Benchmark for GdPS (Pnma)

Volume
- calculated, DFT (r2SCAN): 20.57 Å³/atom
- lab: 20.23 Å³/atom (diffraction)

Density
- calculated, DFT (r2SCAN): 5.93 g/cm³
- lab: 6.03 g/cm³ (single crystal, X-ray density, X-ray diffraction)